First-principles data

WC gives Na on the Mo site (Na<sub>Mo</sub>) in rocksaline MgMoN<sub>2</sub> (1/8 substitution) (remark: doubtful: it includes the strain energy of another functional's geometry) a substitution energy of 6.54 eV.

mTASK gives a neutral Mn-on-Cr antisite in Mn2Cr3AlSe8 in R-3m (28-atom cell) a net spin moment of the cell of 39 μB and a largest spin moment on one atom of 4.551 μB.

GAM gives the (001) surface of Hf3TiIn in Cmcm (6.5 Å film) a work function of 3.76 eV.

r2SCAN+rVV10 predicts that a 2D sheet of PbFAt in P4/nmm, tetragonal (2-layer) has an electron affinity of 4.18 eV.

r2SCAN+rVV10 predicts that the (11-20) face of Sc<sub>2</sub>Ag<sub>2</sub>C in R-3m, rhombohedral (9.7 Å slab) has a surface energy of 1.56 J/m².

GAM gives Ta substituting for Hf in HfSb2 in I4/mcm (1 in 8) (remark: doubtful: it includes the strain energy of another functional's geometry) a substitution energy of 0.87 eV.

DFT-HSE06 predicts that the (100) face of Mn<sub>2</sub>Fe<sub>5</sub>Al in I4/mmm, tetragonal (7.7 Å slab) has a theoretical band gap of 0.00 eV.

DFT-r2SCAN predicts that As on the Si site (As<sub>Si</sub>) (next to 2 C) in Si<sub>4</sub>C in I4<sub>1</sub>/amd, tetragonal (1/40 substitution) (remark: doubtful: a label or description may not fit the structure that was computed) has a mean distance from the doped site to its 2 nearest neighbours of 2.363 Å.

AM05 predicts that neutral Rh on the La site (Rh<sub>La</sub>) in MgLaRh<sub>4</sub> in F-43m, cubic (cell size N<sub>atoms</sub> = 24) has a density of states within about 0.4 eV of the Fermi level of 1.012 states/eV per atom.

DFT (LDA) predicts that a thin film exposing the (100) face of SrMgAg (around 8 Å in thickness, indices relative to the ordered structure's axes, outermost Ag exchanged for Cu) (remark: doubtful) has a density of states within about 0.2 eV of the Fermi level of 0.572 states/eV per atom.

SG4 predicts that K3Na3BiSb in Cm (remark: doubtful: it includes the strain energy of another functional's geometry) has a formation energy of -0.35 eV per atom.

DFT (LDA) gives neutral W on the Mo site (W<sub>Mo</sub>) (site 7 of 7) in WMo<sub>7</sub>N<sub>4</sub> in Pmm2, orthorhombic (cell size N<sub>atoms</sub> = 24) a density of states within about 0.4 eV of the Fermi level of 0.616 states/eV per atom.

As measured, ZrO2 (monoclinic, P21/c) has a mean surface energy of 1.9 J/m² (surface enthalpy, derived from experimental data). SevenNet-0+D3(BJ) (machine-learned potential) gives the (001) face of ZrO<sub>2</sub> in C2/m, monoclinic (13.0 Å slab) a surface energy of 1.32 J/m².

DFT-PBEsol predicts that Ca<sub>2</sub>Ir<sub>2</sub>GaSi in P4mm, tetragonal has an elastic constant C33 of 89.78 GPa, an elastic constant C44 of 38.15 GPa, a Poisson's ratio (Hill average) of 0.228, a longitudinal speed of sound in a polycrystal of 4.308 km/s, a transverse speed of sound in a polycrystal of 2.557 km/s and an elastic Debye temperature of 310.9 K.

vdW-DF-cx gives orthorhombic BaCaHgBi₂ in Cmc2₁ a theoretical band gap of 0.00 eV.

DFT-PBEsol gives a neutral Se vacancy defect (Vac<sub>Se</sub>) (next to 1 Cr and 2 Nb) in a sheet of NbCr<sub>2</sub>Se<sub>6</sub> (cell size N<sub>atoms</sub> = 27) a work function of 5.20 eV.

optPBE-vdW predicts that PrNiGe<sub>2</sub> in Cmcm, orthorhombic (remark: doubtful: it includes the strain energy of another functional's geometry) has a formation energy of -0.68 eV per atom.

MGGAC gives the (001) face of TaRh<sub>2</sub> in Cmcm, orthorhombic (9.7 Å slab) a density of states within about 0.2 eV of the Fermi level of 0.654 states/eV per atom.

r2SCAN+SOC gives Ga on the Al site (Ga<sub>Al</sub>) in ZrNbAlC in P6<sub>3</sub>mc, hexagonal (1/8 substitution) a substitution energy of -0.15 eV.

SCAN+rVV10 predicts that NbMoSi in Pnma has a density of states within about 0.4 eV of the Fermi level of 0.633 states/eV per atom.

In experiments on Fe (Im-3m), the work function is 4.81 eV ((111) face). DFT-r2SCAN predicts that the (111) face of Fe in Fm-3m, cubic (5.9 Å slab) (remark: doubtful) has a work function of 4.76 eV.

MACE-MPA-0 (machine-learned potential) gives RbAuO in I4/mmm, tetragonal a shear modulus (Hill average) of 11.50 GPa, a Young's modulus (Hill average) of 30.42 GPa, an elastic constant C11 of 48.29 GPa, an elastic constant C12 of 22.11 GPa, an elastic constant C13 of 15.85 GPa and an elastic constant C33 of 53.38 GPa.

DFT-HSE06 gives a neutral Cr vacancy (next to 2 Co, 4 Cr and 6 Hf) in HfCrCo in Amm2 (36-atom cell) a density of states within about 0.4 eV of the Fermi level of 0.605 states/eV per atom.

DFT (LDA) gives a 2D sheet of Ge<sub>3</sub>S<sub>2</sub>I<sub>2</sub> in C2/m, monoclinic (2-layer) an electron effective mass of 0.14 electron masses.